Calculated properties

crystal; space group; case; theory; remark; result; observed
wurtzite boron phosphide; -; -; PET-OMat-S+D3(BJ) (machine-learned potential); -; "lowest optical phonon at the zone centre (negative if imaginary) 210.9 cm⁻¹; mean lattice thermal conductivity at 300 K 420.5 W/(m K); lattice thermal conductivity across the c axis at 300 K 443.6 W/(m K); lattice thermal conductivity along the c axis at 300 K 374.4 W/(m K); mean lattice thermal conductivity at 300 K with a single isotope of each element 462.0 W/(m K)"; "BP (F-43m): thermal conductivity = 350 W/(m K) (300 K); BP (zincblende, F-43m): thermal conductivity = 4.6 W/(cm K), or 460 W/(m K)"
PdBe5; F-43m; -; PET-OMAD-S (machine-learned potential); without LO-TO splitting; highest zone-center phonon 878 cm-1; -
Heusler GaNi2Zr; Fm-3m; -; PET-OMAD-S (machine-learned potential); -; bulk modulus 154 GPa; -
rocksalt lanthanum monosulfide; Fm-3m; +3% biaxial strain parallel to (001), zero out-of-plane strain; DFT-r2SCAN; -; "resistivity times mean free path, ρλ (in the basal plane) 12.45 10⁻¹⁶ Ω m²; resistivity times mean free path, ρλ (along c) 11.02 10⁻¹⁶ Ω m²; energy relative to the unstrained cell 29.41 meV/atom; mean in-plane stress, positive in tension 5.595 GPa"; -
PbFCl-type SrFI; -; at the lattice parameters of BaFI; DFT-HSE06; -; theoretical band gap 5.18 eV; -
HgZnS2; P3m1; -; DFT-HSE06; -; theoretical band gap 1.52 eV; -
wurtzite cadmium selenide; P63mc; -; PET-MAD-S 1.6 (machine-learned potential); -; energy relative to the zinc blende structure 0.54 meV/atom; -
B1 barium selenide; -; -; DFT-r2SCAN; -; "density 4.896 g/cm³; mean distance to the nearest neighbour 3.323 Å; lattice constant a 6.645 Å; mean distance from the Se site to its 6 nearest neighbours 3.323 Å"; density = 5.02 g/cm³ (B1), a = 6.59 Å (rock salt)
InBPSb; P3m1; -; DFT-PBEsol; -; bulk modulus 77 GPa; -
GaBP2; P-4m2; +3% biaxial strain in the (001) plane; DFT-PBEsol; -; "transverse speed of sound in a polycrystal 4.622 km/s; elastic Debye temperature 600.8 K"; -
CuAu-ordered In0.5Ga0.5P; P-4m2; +2% biaxial strain parallel to (001), zero out-of-plane strain; HSE06@PBE; -; theoretical band gap 1.49 eV; unstrained In0.5Ga0.5P (alloy, F-43m): band gap = 1.9 eV (295 K)
zincblende indium(III) phosphide; F-43m; uniaxial strain ε = -0.75% along [001]; PET-MAD-S 1.6 (machine-learned potential); -; "mean lattice thermal conductivity at 300 K 72.70 W/(m K); lattice thermal conductivity across the c axis at 300 K 73.07 W/(m K); lattice thermal conductivity along the c axis at 300 K 71.94 W/(m K); mean lattice thermal conductivity at 300 K with a single isotope of each element 73.41 W/(m K)"; "InP (F-43m): thermal conductivity = 0.68 W/(cm K) (300 K, n-type); unstrained InP (F-43m): thermal conductivity = 68 W/(m K) (300 K, handbook value); unstrained InP (cubic, F-43m): thermal conductivity = 68 W/(m K) (300 K)"